Calculated properties

Measurements on GaNbO4 (C2) find a volume of 12.59 Å³/atom (diffraction). According to optPBE-vdW, GaNbO4 (space group I-4) has a volume of 23.3 Å³ per atom.
According to BEEF-vdW, Sn3C (space group R-3m) has a volume of 22.2 Å³ per atom.